We ran EAM (force field) on B2 CoAl (Pm-3m) (at 2.5 GPa) and found that its V/N is 12.8 Å³ per atom.

When W3SnSe8 (Pmm2, no. 25) is calculated with GFN1-xTB (tight binding), the V/N is 19.4 Å³ per atom.

We ran GGA-PBE on CaCd2P2 (P-3m1, no. 164) (at 6 GPa) and found that its V/N is 20.8 Å³ per atom. Measurements on CaCd2P2 (P-3m1) at ambient pressure find a volume of 22.28 Å³/atom (diffraction).

When Cu2CdSnO4 (P-3m1, no. 164) (-0.5% biaxial strain in the (10-10) plane) is calculated with GGA-PBEsol, the V/N is 14.4 Å³ per atom.